[r2SCAN] tetragonal DyCoIn5 (space group P4/mmm) (remark: 4f moments left out): magnetic moment per atom = 0.00 Bohr magnetons per atom
[PBEsol, from the optical spectrum] Heusler YPd2In, wavelength: 633, thickness: 10: ħω_p (Drude) = 5.78 eV
[r²SCAN+rVV10] trigonal tin(II) chloride (SnCl2) (space group P-3m1): density ρ = 3.55 g/cm^3, energy relative to competing phases = 102 meV per atom, atomisation energy per atom = 3.15 eV per atom; vs measured: SnCl2 (Pnma): cohesive energy = 217 kcal/mol, or 3.14 eV per atom (298 K); SnCl2 (orthorhombic, Pnma): density = 3.95 g/cm³ (298 K)
[r2SCAN] cubic MoRe2Si (space group Fm-3m): enthalpy of formation = -0.02 eV per atom
[HSE06] brookite TiO2 (space group Pbca): theoretical smallest valence-to-conduction band separation at the same k-point = 3.87 eV; vs measured: band gap = 3.2 eV (brookite, direct)
[HSE06] orthorhombic KInSnTe4 (space group I222): theoretical energy band gap = 1.14 eV
[phonons alone in PBEsol, at 300 K] CrB-type strontium monosilicide: electron mean free path λ (300 K) = 9.3 nm
[r2SCAN] SrTl (space group Pm-3m): theoretical energy band gap = 0.00 eV
[r²SCAN with independent particles and HSE06's gap] orthorhombic CdSiSe2S (space group C2221): electronic contribution to the relative permittivity at the independent-particle level = 5.49, Abbe coefficient = 13.8, spread of the absorption onset energy E_onset between polarisations = 0.41 eV, photovoltaic efficiency limit for an absorber thickness of 500 nm = 2.0 %, absorption coefficient at 589 nm = 0.00 per μm
[a learned potential, on a structure that the potential relaxed and DFT didn't] TaCoP (space group P-6m2): mean atomic volume of the structure optimised with a machine-learned potential and not with DFT = 13.09 A^3/atom, ΔE_f with both energy and relaxation from an ML potential instead of DFT = -0.674 eV per atom, energy relative to competing phases from a machine-learning potential, on a geometry optimized with the potential but not with DFT = 188 meV per atom
[r2SCAN] cubic RbPtP (space group P213): enthalpy of formation = -0.68 eV per atom
[LDA] AlMoO4 (space group C2/m): theoretical smallest valence-to-conduction band separation at the same k-point = 0.96 eV
[r2SCAN] tetragonal ScTiAl2 (space group I4/mmm): atomic volume = 17.8 A^3/atom
[r²SCAN+rVV10] 3R beta-diindium triselenide: atomic volume = 25.4 A^3/atom; vs measured: volume = 27.85 Å³/atom (diffraction)
[r2SCAN] LuAgZnS3 (space group R3m): optical permittivity ε_opt = 5.81, min ω_opt(Γ) = 7 1/cm, maximum phonon frequency ω_max at Γ (with NAC) = 380 1/cm
[r2SCAN] tetragonal ThPa3Co4Sn4 (space group I-42m): lowest principal value of ρ_e-ph at 300 K from the r2SCAN functional = 189.08 μΩ-cm, maximum-to-minimum directional resistivity ratio from the r²SCAN functional = 1, phonon-limited resistivity at 77 K from the Ziman formula (r2SCAN) = 41.28 μΩ-cm, r2SCAN phonon-limited TCR at 300 K = 0.342 % per K, Drude relaxation time at 300 K (r2SCAN) = 6.7 fs, ħω_p (r²SCAN) = 1.97 eV
[PBEsol] triclinic Al2VO4(PO4) (space group P1): ε(0) = 5.0
[r²SCAN+rVV10] monoclinic Cd2As3I (space group C2/c): min ω_opt(Γ) = 32 1/cm, maximum phonon frequency ω_max at Γ (with NAC) = 265 1/cm, mean wavenumber of the polar vibrational modes = 61 1/cm
[r²SCANh] Sn2SiSe4 (space group Pc): atomic volume = 31.7 A^3/atom
[r2SCAN] trigonal SrAlSiH (space group P3m1): ε(0) = 17.3
[HSE06] rhombohedral KSrF3 (space group R3c): theoretical smallest valence-to-conduction band separation at the same k-point = 8.33 eV
[r2SCAN] α-bismuth(III) selenide: optical permittivity ε_opt = 15.80; vs measured: electronic permittivity = 29 (single crystal, in the basal plane, infrared optics)
[G0W0 from r²SCAN (with r²SCAN's spin-orbit coupling added)] rhombohedral KYTe2 (space group R-3m): theoretical smallest direct gap from G0W0 with spin-orbit coupling = 3.36 eV, theoretical energy of the minimum direct gap above E_g in G₀W₀ with SO coupling = 1.01 eV
[PBE] monoclinic thallium antimony sulfide (TlSbS2) (space group P21/m): density ρ = 5.87 g/cm^3, energy relative to competing phases = 12 meV per atom, atomisation energy per atom = 3.04 eV per atom; vs measured: TlSbS2 (weissbergite, P-1): density = 5.79 g/cm³
[r²SCAN+rVV10] monoclinic MgBe2Cl6 (space group C2): min. optical phonon freq. = 57 1/cm, maximum phonon frequency ω_max at Γ (with NAC) = 631 1/cm, combined spectral width of the hyperbolic regions = 228 1/cm, lowest polar transverse optical phonon frequency ω_TO = 276 1/cm
[r²SCAN+rVV10] orthorhombic NaInBr2 (space group Cmcm): density ρ = 4.27 g/cm^3, energy relative to competing phases = 27 meV per atom, atomisation energy per atom = 2.93 eV per atom
[r2SCAN] Ca2Y3Ge3 (space group P63/mcm): spin polarization of the current (negative for minority spin) = 35 %, smallest principal plasma frequency = 0.99 eV, ħω_p (largest principal component) = 1.03 eV, ρλ = 177.8 10⁻¹⁶ Ω m², (ρλ)_min (best transport axis) = 174.8 10⁻¹⁶ Ω m², resistivity × electron MFP, worst axis = 184.2 10⁻¹⁶ Ω m²
[HSE06] tetragonal NaYCr2O8 (space group I-4m2): theoretical smallest valence-to-conduction band separation at the same k-point = 3.51 eV
[DD-r²SCANH with spin-orbit coupling] rhombohedral NaSnP (space group R3m): bandgap difference (lowest direct − fundamental, DD-r2SCANH) = 1.01 eV
[scattering in proportion to the density of states in r²SCAN with spin-orbit coupling] rhombohedral HgUO4 (space group R-3m), temperature: 600, doping: 20: S (n-type, 10²⁰ cm⁻³, 600 K, τ ∝ 1/DOS) = -449 μV/K, thermoelectric power for 10²⁰ holes/cm³ at 600 K in the DOS scattering model = 346 μV/K
[r²SCAN+rVV10] LaAsSe (space group Pnma): density ρ = 6.36 g/cm^3, energy relative to competing phases = 12 meV per atom, atomisation energy per atom = 5.13 eV per atom, N(E_F) = 0.00 per eV per atom
[r2SCAN] Y2O2(CO3) (space group Cmcm), element: O: average O 1s screening shift = 2.28 eV